CdGeN2 (#166) | AM05 | mean density of states in a window of roughly ±0.2 eV centred on EF: 0.168 states/eV per atom | ⟨vF⟩: 2.637 10⁵ m/s
Sc6Se3TeO2 (#12) | DFT (PBEsol) | calculated Eg: 0.00 eV
AgTlS (#187) | DFT (r2SCAN) | volumetric mass density: 7.786 g/cm3 | average distance from each atom to its closest neighbor: 2.795 angstrom | length of lattice vector a: 4.345 angstrom | c: 4.491 angstrom | average nearest-neighbor distance at the 3-coordinate Ag site: 2.509 angstrom
rhombohedral LaAlO3 (R-3c) | PET-OMAD-S (machine-learned potential) | mean atomic volume: 11.0 Å³ per atom; vs observed: volume 10.85 Å³/atom (diffraction)